DFT results

GeS2 [I41] was studied in HSE, where its calculated direct band gap equals 3.87 eV and its ρ<sub>calc</sub> equals 1.25 g/cm3. Experimentally, GeS2 (orthorhombic, Fdd2) has a density of 2.94 g/cm³ (287 K). Within r²SCAN, Zr<sub>3</sub>N [P-31m] is found to have a net magnetization of 0.00 Bohr magnetons per atom. Within r²SCAN, Fe<sub>3</sub>Cu<sub>5</sub> [C2/m] (remark: the magnetic order is undecided) is found to have a max. atomic moment of 2.85 μB, a saturation magnetization of 1.01 T, an unsigned degree of spin polarisation at E<sub>F</sub> of 36 % and an energy change from FM to the most stable non-FM ordering of 0.0 meV per magnetic atom. Within r2SCAN+rVV10, Al<sub>5</sub>BiP<sub>4</sub> [I-4] is found to have a ρ<sub>calc</sub> of 3.49 g/cm3, a decomposition energy ΔE<sub>d</sub> (compound minus competing phases) of 51 meV per atom and a cohesive energy per atom of 4.08 eV/atom. Within a test of r2SCAN's magnetic order (no splitting calculated), Ba2Ni2O5 [I41/amd] (remark: not an altermagnet) is found to have an average altermagnetic splitting ⟨ΔE⟩ from HSE06 of 0.000 eV. YZr2Te3 [C2/m] was studied in r2SCAN+rVV10, where its ρ<sub>calc</sub> equals 7.03 g/cm3, its decomposition energy ΔE<sub>d</sub> (compound minus competing phases) equals 126 meV per atom, its cohesive energy per atom equals 5.11 eV/atom and its DOS at the Fermi level equals 0.65 per eV per atom. Within r2SCAN+rVV10, SiB<sub>2</sub>O<sub>5</sub> [P2<sub>1</sub>] is found to have a bulk elastic modulus of 29 GPa. chalcopyrite CuInSe2 [I-42d] was studied in r2SCAN+rVV10, where its cell volume per atom equals 24.2 Å³/atom. Experimentally, it has a volume of 24.24 Å³/atom (diffraction). V<sub>2</sub>Pd<sub>3</sub> [Immm] (u: 5.2, double counting: fixed, bands: pbesol, kelvin: 600) was studied in PBEsol+DMFT at 600 K with U = 5.2 eV and a fixed double counting, paramagnetic, where its band gap of the paramagnetic state from DMFT equals 0.0 eV, its mass renormalisation factor within DMFT equals 2.04, its γ per formula unit (DMFT) equals 28.7 mJ/(mol K²), its largest long-lived local moment of the paramagnet along a single axis from dynamical mean-field theory equals 1.15 μB and its maximum DMFT instantaneous local moment √⟨m_z²⟩ equals 2.28 μB. BeB9O13(OH)3 [P1] was studied in r²SCAN, where its G equals 141 GPa and its Young's modulus equals 323 GPa. Within r2SCAN+rVV10, Hg<sub>2</sub>TeSe [Cmmm] is found to have a formation enthalpy of -0.14 eV/atom. Within r2SCAN+rVV10, Bi<sub>3</sub>O<sub>4</sub> [P222] is found to have a ρ<sub>calc</sub> of 9.25 g/cm3, a decomposition energy ΔE<sub>d</sub> (compound minus competing phases) of 109 meV per atom and a cohesive energy per atom of 3.89 eV/atom. Within r²SCAN, FeCuC [P3m1] is found to have a max. atomic moment of 1.81 μB, a saturation magnetization of 0.00 T, an unsigned degree of spin polarisation at E<sub>F</sub> of 0.00 % and an energy change from FM to the most stable non-FM ordering of -5 meV per magnetic atom. LuGaO [P4/nmm] was studied in PET-MAD, harmonic, on a structure that the potential relaxed and DFT didn't, where its wavenumber of the lowest-lying q = 0 optical phonon computed with an ML potential (negative for an unstable mode) equals 48 1/cm, its ω<sub>max</sub>(Γ) (MLIP, no LO-TO splitting) equals 570 1/cm, its minimum phonon frequency over cell-doubling q-points with a machine-learned interatomic potential (negative values denote imaginary frequencies) equals 29 1/cm, its largest imaginary phonon frequency from a machine-learning potential (given as negative, 0 if none) equals 0 1/cm, its highest phonon frequency from a machine-learned interatomic potential equals 625 1/cm and its average vibrational frequency calculated with a machine-learned force field equals 222 1/cm. Within HSE, Cd<sub>2</sub>BeTe<sub>3</sub> [Cmc2<sub>1</sub>] is found to have a cell volume per atom of 30.3 Å³/atom. Within r²SCAN, Fe<sub>3</sub>Ru<sub>4</sub>Al<sub>8</sub> [R-3m] is found to have a formation enthalpy of -0.47 eV/atom. Within r²SCAN, a Cs<sub>3</sub>AuSn<sub>4</sub>(100) slab [P-4m2] is found to have a VBM depth below vacuum of 1.60 eV. FeAlB [Pmma] was studied in r²SCAN, where its max. atomic moment equals 1.53 μB, its saturation magnetization equals 0.26 T, its unsigned degree of spin polarisation at E<sub>F</sub> equals 21 % and its energy change from FM to the most stable non-FM ordering equals -17 meV per magnetic atom. Ni<sub>2</sub>Pd<sub>7</sub>Sb [P4/nmm] (double counting: fixed, bands: r2scan, kelvin: 600) was studied in r2SCAN+DMFT at 600 K with a fixed double counting, where its magnetic-ion contribution to the states at the poorer edge of the DMFT gap (0 if there is no gap or a wide band sets it) equals 0.00 %. Mo3C2H [P-6m2] was studied in r²SCAN, where its G equals 210 GPa and its Young's modulus equals 519 GPa. Within r2SCAN+rVV10, BiP<sub>2</sub>O<sub>6</sub>F [P2<sub>1</sub>/c] is found to have a cell volume per atom of 13.4 Å³/atom. Within r²SCAN, Sr3LaScN4 [P-1] is found to have a ρ<sub>calc</sub> of 4.80 g/cm3, a decomposition energy ΔE<sub>d</sub> (compound minus competing phases) of 33 meV per atom and a cohesive energy per atom of 4.78 eV/atom. CoTe [P4/nmm] was studied in r2SCAN+rVV10, where its calculated E<sub>gap</sub> equals 0.00 eV. Within r²SCAN, MgPt4Hg3 [I4/mmm] is found to have a cell volume per atom of 17.1 Å³/atom. Within r²SCAN, Mg2Ga2O5 [P-3m1] is found to have a cell volume per atom of 10.8 Å³/atom. Within r²SCAN, Ta<sub>3</sub>B [Pmmn] is found to have a net magnetization of 0.00 Bohr magnetons per atom. GaAlB<sub>2</sub>O<sub>6</sub> [C2/c] was studied in r²SCAN, where its ρ<sub>calc</sub> equals 4.59 g/cm3, its decomposition energy ΔE<sub>d</sub> (compound minus competing phases) equals 50 meV per atom and its cohesive energy per atom equals 6.19 eV/atom. NaGa4PbSb3 [P-43m] was studied in r2SCAN+rVV10, where its formation enthalpy equals -0.12 eV/atom. Within r2SCAN+rVV10, RuInAs2 [Pm] is found to have a formation enthalpy of -0.26 eV/atom. Within r2SCAN+rVV10, a Zn<sub>9</sub>Be<sub>2</sub>Mn<sub>2</sub>As<sub>2</sub>Te<sub>10</sub>(103) slab [P4<sub>2</sub>/nmc] (remark: perhaps lowered by a distortion) is found to have a surface energy γ of 0.61 J/m². Within r²SCAN, La<sub>3</sub>AgO<sub>5</sub> [R3m] is found to have a calculated E<sub>gap</sub> of 3.34 eV. Within r2SCAN+U+rVV10, CoSbF6 [P-1] is found to have a cell volume per atom of 13.2 Å³/atom.